Computed values

## SnSiGe2S4Se4 (Pm)
PBE+D3(BJ) results
volume per atom: 21.3 Å³ per atom

## thortveitite-type scandium disilicate
SevenNet-l3i5 (machine-learned potential) results
volume per atom: 11.8 Å³ per atom
experimental value: volume = 11.47 Å³/atom (diffraction)

## intermetallic TiNb2Al9 (C2/m)
DFT-PBEsol results
volume per atom: 15.7 Å³ per atom

## zinc-blende AlAs (F-43m)
PW91 results
volume per atom: 23.5 Å³ per atom
experimental value: volume = 22.67 Å³/atom (diffraction)

## Ta3Nb3CN2 (P3)
PET-MAD-S 1.6 (machine-learned potential) results
volume per atom: 13.6 Å³ per atom

## gallium aluminum antimonide (Ga2AlSb3) (P3m1)
DFT-PBE results
volume per atom: 30.1 Å³ per atom

## InBSb2 (P3m1)
PET-MAD-S 1.6 (machine-learned potential) results
volume per atom: 25.5 Å³ per atom

## GeTiO3 (P4mm)
DFT-PBE results
volume per atom: 13.3 Å³ per atom